Calculated properties

When AgInTe2 in I-42d (using the r2SCAN-rVV10 relaxed structure) is calculated with r2SCAN with spin-orbit coupling (remark: by independent particles and with the shift to HSE06's gap, at long wavelengths), the index of refraction (n) is 3.04 and the linear birefringence is 0.00508. When AgInTe2 (I-42d) is measured, the refractive index is 3.4 (chalcopyrite).

We ran r2SCAN+rVV10 on GdVO4 in I4_1/amd and found that its G (polycrystalline average) is 48.6 GPa, its isotropic modulus of elasticity E is 131 GPa, its Poisson coefficient ν in the isotropic approximation is 0.344, its C11 is 253 GPa, its C12 is 48.4 GPa and its C13 is 87.7 GPa.

We ran vdW-DF2 on A15 Cr3Ir and found that its ΔH_f is -0.1 eV per atom.

When AlTi4N3 in P63/mmc is calculated with r2SCAN+rVV10 (remark: the same as without the splitting, since it is a metal in r²SCAN+rVV10), the maximum phonon frequency at Γ with the non-analytical term correction is 620 cm-1.

We ran LAK on hauerite (MnS2) in Pa-3 and found that its G (polycrystalline average) is 37.2 GPa, its isotropic modulus of elasticity E is 94.0 GPa, its Poisson coefficient ν in the isotropic approximation is 0.264, its C11 is 116 GPa, its C12 is 41.8 GPa and its C13 is 41.8 GPa.

When akimotoite (MgSiO3) is calculated with r2SCANh, the a-axis lattice constant is 4.717 Å and the cell length c is 13.525 Å. Experiment gives MgSiO3 (R-3) a = 4.72, c = 13.52 Å (ilmenite).

We ran vdW-DF2 on C15 NbCr2 in Fd-3m and found that its net magnetic moment μ is 0.0 Bohr magnetons per atom.

We ran r2SCAN, corrected for spin-orbit coupling on scheelite-type NaIO4 and found that its ΔH_f is -0.7 eV per atom. Measurements on it find a formation enthalpy of -429.3 kJ/mol (298.15 K).

We ran HISS on cubic VO (using the r2SCAN+U-optimized structure) and found that its theoretical energy band gap is 4.5 eV.

We ran RPBE on CsCl-type TlCl and found that its incompressibility is 15 GPa. In experiments on TlCl (Pm-3m), the bulk modulus is 23.6 GPa (cubic, single crystal, 293 K, from single-crystal elastic constants).

When corundum-type Mg4Ta2O9 in P-3c1 (using the r2SCAN-rVV10 relaxed structure) is calculated with DFT-r2SCAN, the electronic contribution to the dielectric constant is 3.59.

We ran optB88-vdW on clausthalite (PbSe) and found that its G (polycrystalline average) is 28.0 GPa, its isotropic modulus of elasticity E is 70.8 GPa, its Poisson coefficient ν in the isotropic approximation is 0.262, its C11 is 126 GPa, its C12 is 11.6 GPa and its C13 is 11.6 GPa. When PbSe (Fm-3m) is measured, the shear modulus is 25.3 GPa (300 K, ultrasonic pulse-echo), the Young's modulus is 65.2 GPa (300 K, from measured sound speeds, ultrasonic pulse-echo), the Poisson's ratio is 0.27 (polycrystal, PECS sintered), the C11 is 123.7 GPa (300 K) and the C12 is 19 GPa (cubic).

When MgCu2-type CeAl2 is calculated with PBE0, the Ce spin magnetic moment m_s is 1.13 Bohr magnetons. Experimentally, CeAl2 (Fd-3m) has an ordered moment of 0.63 μB (for Ce, site-averaged ordered moment).

We ran HSE06+D3 on W in Im-3m and found that its T_Debye is 416 K. Experimentally, it has a Debye temperature of 380.7 K (from elastic constants, from room-temperature ultrasonic elastic constants).

We ran BLYP on cubic SrF2 in Fm-3m and found that its volume is 17 Å3/atom. As measured, it has a volume of 16.26 Å³/atom (diffraction).

We ran DFT-PBEsol on spinel MnFe2O4 in Fd-3m and found that its net magnetic moment μ is 0.7 Bohr magnetons per atom. Measurements on it find a saturation moment per atom of 0.71 μB.

We ran DFT-PBEsol on CaC2-type LuC2 in I4/mmm and found that its volume is 12 Å3/atom.

When matlockite-type BaClF in P4/nmm is calculated with DFT (LDA), the C33 is 77.1 GPa, the C44 is 22.5 GPa and the C66 is 28.8 GPa. In experiments on it, the C33 is 65.6 GPa (sound velocities), the C44 is 20.4 GPa (sound velocities) and the C66 is 23.8 GPa (sound velocities).

When pyrochlore Y2Ti2O7 in Fd-3m is calculated with rev-vdW-DF2 (remark: without LO-TO splitting), the highest Γ-point phonon frequency is 764 cm-1.

We ran vdW-DF2 on Au2HfAl in Fm-3m and found that its a-axis lattice constant is 6.789 Å. Experimentally, Au2HfAl (Fm-3m) has a = 6.55 Å (Cu2AlMn type, from two-phase alloy of this nominal composition, X-ray powder diffraction).

We ran LAK on Rb2Cu2TiS4 in P4_2/mcm and found that its a-axis lattice constant is 5.657 Å and its cell length c is 13.377 Å. Experimentally, Rb2Cu2TiS4 (P42/mcm) has a = 5.605, c = 13.154 Å (153 K, X-ray diffraction).

When ErFeO3 orthoferrite is calculated with HSEsol (remark: 4f moments left out), the Fe spin magnetic moment m_s is 3.94 Bohr magnetons. Experimentally, it has an ordered moment of 4.6 μB (for Fe, 43 K).

We ran r2SCANh on hexagonal P4O10 and found that its theoretical E_g^dir is 7.81 eV.

We ran HSE06+D3 on sulvanite Cu3VS4 in P-43m and found that its volume is 19 Å3/atom. When it is measured, the volume is 19.59 Å³/atom (diffraction).

We ran HSE06, corrected for spin-orbit coupling on MnI2 in P-3m1 and found that its ΔH_f is -0.9 eV per atom. Experimentally, it has a formation enthalpy of -248 kJ/mol (298 K).

We ran optB86b-vdW on Nd10OSe14 in I4_1/acd (remark: 4f levels left out) and found that its theoretical E_g^dir is 1.41 eV.

We ran SCAN on Ba(IO3)2·H2O in C2/c and found that its volume is 15 Å3/atom. In experiments on it, the volume is 14.91 Å³/atom (diffraction).

When delta-TaN in Fm-3m is calculated with DFT-r2SCAN, the volume is 11 Å3/atom. Measurements on TaN (P6/mmm) find a volume of 11.28 Å³/atom (diffraction).

When CoBr2 in P-3m1 is calculated with DFT-r2SCAN, the incompressibility is 17 GPa. When it is measured, the bulk modulus is 24.9 GPa.

We ran BEEF-vdW on TmPO4 in I4_1/amd (remark: without LO-TO splitting) and found that its highest Γ-point phonon frequency is 1018 cm-1. Experimentally, it has a highest zone-centre phonon of 1065 cm⁻¹ (single crystal, 295 K, polarised Raman scattering).

We ran DFT (LDA) on ErPdBi in F-43m and found that its G (polycrystalline average) is 46.3 GPa, its isotropic modulus of elasticity E is 121 GPa, its Poisson coefficient ν in the isotropic approximation is 0.301, its C11 is 159 GPa, its C12 is 72.0 GPa and its C13 is 72.0 GPa. Measurements on it find a Young's modulus of 110 GPa (half-Heusler, polycrystal, PEM).

We ran DFT-PBE on Heusler-type Mn3Si and found that its volume is 11 Å3/atom. Experimentally, Mn3Si (Fm-3m) has a volume of 11.67 Å³/atom (diffraction).